DFT results

Compound  Symmetry  Functional  Remark  Highest zone-center phonon frequency [cm⁻¹]  expt.
orthorhombic O2S  Pmc2_1, #26  r²SCAN+D3(BJ)  without LO-TO splitting  1248  O2S (Aea2): highest zone-centre phonon = 1322 cm⁻¹ (infrared absorption)
monoclinic Cu2GeSe3  Cc, #9  PBEsol  without LO-TO splitting  267  -